Calculated properties

LiRbKAs (No. 216) by HSE06 hybrid DFT => formation energy per atom -0.10 eV/atom
CaLaAgCu (F-43m) by PET-OMAD-S (machine-learned potential) => G_Hill 19.90 GPa, Hill Young's modulus EH 52.73 GPa, second-order elastic constant C11 72.43 GPa, second-order elastic constant C12 39.24 GPa, second-order elastic constant C44 22.46 GPa, Poisson's ratio from the Hill-averaged bulk and shear moduli 0.325
Co4AlSi3 (No. 229) by PET-OMat-S (machine-learned potential) => shear sound speed (polycrystalline) 3.083 km s⁻¹, ΘD (elastic) 465.0 K
Cu2Ge2STe3 (No. 160) by HSE06 hybrid DFT => theoretical band gap 0.00 eV
Sb2Al3P5 (I-4m2), at 3 GPa by MACE-MPA-0 (machine-learned potential) (remark: without LO-TO splitting) => highest-frequency Γ mode without LO–TO splitting 437 cm^-1
hexagonal cadmium sulfide, uniaxial strain ε = +1% along [0001] by r²SCAN+D3(BJ)-ATM => static k value 8.8; vs measured: unstrained CdS (P63mc): static permittivity 9.53 (single crystal, SAW substrate)
NbCo2Si2 (No. 139) by r2SCAN meta-GGA => electronic density of states near the Fermi level (within about 0.4 eV) 0.502 states/eV per atom, largest normal-mode wavenumber at the simulation cell's Brillouin-zone center 558.4 cm^-1
In8PAs5Sb2 (No. 160) by HSE06 hybrid DFT => theoretical band gap 0.00 eV
Ti5Ir3 (No. 123) by HISS => electronic density of states near the Fermi level (within about 0.2 eV) 0.203 states/eV per atom
Mg2PtSi (P63/mmc) by DFT (PBEsol) => volume per atom 16.7 Å3/atom; vs measured: volume 16.73 Å³/atom (diffraction)
MgAgGaTe3 (No. 8) by rSCAN (remark: doubtful) => harmonic mean of the directional hole effective masses 0.602 mₑ
LiCuGa2Se2S2 (No. 5), (010) biaxial strain, ε = +2.4% by PET-OMat-S+D3(BJ) (machine-learned potential) => volume per atom 20.7 Å3/atom
Cu3N (Pm-3m), +2.25% biaxial strain in the (001) plane, other dimensions held by HSE06 hybrid DFT (remark: without LO-TO splitting) => highest-frequency Γ mode without LO–TO splitting 666 cm^-1; vs measured: Cu3N (cubic anti-ReO3, Pm-3m): highest zone-centre phonon 629.1 cm⁻¹ (film, FTIR reflectivity and transmissivity)
Mo2PdSi3 (No. 38), constrained to the Mo2GeSi3 lattice by SevenNet-l3i5 (machine-learned potential) => lowest optical phonon frequency at Γ (imaginary shown as negative) 51.99 cm^-1
Ti3S4Se2 (No. 156) by HSE06+D3(BJ) => volume per atom 18.6 Å3/atom
WC-type hafnium monosulfide (No. 187) by HSE06 hybrid DFT => electronic density of states near the Fermi level (within about 0.4 eV) 0.076 states/eV per atom, largest normal-mode wavenumber at the simulation cell's Brillouin-zone center 357.5 cm^-1